Computed values

With HSE06@PBE, we obtain for cubic CsGeI3 (Pm-3m) (remark: doubtful: differences from other cells or methods may come from unequal k-meshes, smearings or other settings) a theoretical band gap of 1.09 eV. Experimentally, CsGeI3 (perovskite) has a band gap of 1.6 eV.
With MACE-MPA-0 (machine-learned potential), we obtain for HfLa2BaO6 (P2_1/c) a volume of 16.8 Å³ per atom.
Calculations on thortveitite-type V2Zn2O7 (at 6 GPa) with DFT-PBE yield a theoretical smallest direct gap of 2.134 eV.
Calculations on In2Te3 (Cc) with PET-MAD-S 1.6 (machine-learned potential) yield a volume of 37.1 Å³ per atom. As measured, In2Te3 (F-43m) has a volume of 35.18 Å³/atom (diffraction).